According to PW91, VF2 in P42/mnm has an average volume per atom of 13 Å³ per atom. Experiment gives VF2 (P42/mnm) a volume of 12.44 Å³/atom (diffraction). According to SevenNet-l3i5 (machine-learned potential), RuCoSi2 in P4/mmm, no. 123 has an average volume per atom of 12 Å³ per atom. According to PBEsol, LiPdIn2 in Fm-3m has an average volume per atom of 17 Å³ per atom. At the PBEsol level, Ca2SnSb in Amm2, no. 38 (+1.6% biaxial strain parallel to (010)) shows an average volume per atom of 30 Å³ per atom. At the MACE-MPA-0 (machine-learned potential) level, HfWCSi in R3m, no. 160 shows an average volume per atom of 14 Å³ per atom. According to PBE, ordered Sn0.25Ge0.25Si0.5O2 in Pm, no. 6 (-1% biaxial strain parallel to (010)) has an average volume per atom of 9 Å³ per atom. According to PET-OMat-S (machine-learned potential), LiRhPtBi in F-43m, no. 216 (under 3 GPa) has an average volume per atom of 17 Å³ per atom. At the PBE+D3(BJ) level, ordered Bi2NbTe2.5Se0.5 in P3m1, no. 156 shows an average volume per atom of 27 Å³ per atom. According to PBEsol, ordered Sc0.625Al0.375N in P-6m2, no. 187 (ordered P-6m2 structure with 75% unlike-atom pairs) has an average volume per atom of 12 Å³ per atom. According to MEAM (force field), MnFe2CoNi8 in Pmm2 has an average volume per atom of 11 Å³ per atom. At the PBE level, TaSbO5 in Pm, no. 6 ([010] axis strained uniaxially by +3.6%) shows an average volume per atom of 15 Å³ per atom. According to r2SCAN, PbMgSeTe in R3m, no. 160 has an average volume per atom of 28 Å³ per atom. At the GFN1-xTB (tight binding) level, CoNb3S6 in P6322 (-1.5% biaxial strain in the (0001) plane) shows an average volume per atom of 15 Å³ per atom. At the PBE level, ordered Ti2In0.5Al0.5O in P-6m2, no. 187 (+1.6% biaxial strain parallel to (10-10)) shows an average volume per atom of 14 Å³ per atom. According to PBE, CdHgSSe in P3m1 has an average volume per atom of 28 Å³ per atom. At the PW91 level, InAl2PAs2 in I-4m2, no. 119 (under 2 GPa) shows an average volume per atom of 24 Å³ per atom. According to PBE, AgCu3Ni2Sn2 in Amm2, no. 38 has an average volume per atom of 15 Å³ per atom. According to PET-OMAD-S (machine-learned potential), Pb2CGe in P-4m2 has an average volume per atom of 24 Å³ per atom. According to SevenNet-0 (machine-learned potential), Hf6TiC7 in R-3m, no. 166 has an average volume per atom of 12 Å³ per atom. According to PET-OMat-S (machine-learned potential), BaFe2PAs in I4mm, no. 107 ([110] axis strained uniaxially by +1.2%) has an average volume per atom of 19 Å³ per atom. At the AM05 level, Cu2MgSnS4 in P-3m1 (at 6 GPa) shows an average volume per atom of 20 Å³ per atom. According to WC, ordered Sn0.375Si0.125Ge0.5 in Cm, no. 8 (-1% biaxial strain parallel to (001)) has an average volume per atom of 27 Å³ per atom. At the PBEsol level, Co2IrSi6 in P-3m1, no. 164 shows an average volume per atom of 13 Å³ per atom. According to SevenNet-0 (machine-learned potential), HfSiC2 in P63mc (+0.8% biaxial strain in the (0001) plane) has an average volume per atom of 13 Å³ per atom. According to MACE-MPA-0 (machine-learned potential), Ta3CN2 in P-3m1 has an average volume per atom of 11 Å³ per atom. According to LDA, SrTiO2Se in Pmm2, no. 25 (under 5 GPa) has an average volume per atom of 16 Å³ per atom. At the PBE level, barium titanium oxide in P63/mmc, no. 194 shows an average volume per atom of 15 Å³ per atom. Experimentally, BaTiO3 (R3m) has a volume of 12.83 Å³/atom (diffraction). According to PET-OMAD-S (machine-learned potential), L11 PtCu (+1% biaxial strain parallel to (0001)) has an average volume per atom of 14 Å³ per atom. At the PET-OMat-S (machine-learned potential) level, ordered ScTa0.5Nb0.5N2 in P-6m2, no. 187 shows an average volume per atom of 11 Å³ per atom. At the PET-OMat-S (machine-learned potential) level, ordered ZnS0.75Se0.25 in Pm, no. 6 ([001] axis strained uniaxially by +1.5%) shows an average volume per atom of 21 Å³ per atom. According to LAK, zinc germanium dinitride in P3m1, no. 156 (+2.25% biaxial strain parallel to (0001)) has an average volume per atom of 13 Å³ per atom. As measured, unstrained ZnGeN2 (Pna21) has a volume of 11.40 Å³/atom (diffraction). At the PBE level, AuMgPb8 in C222 shows an average volume per atom of 31 Å³ per atom.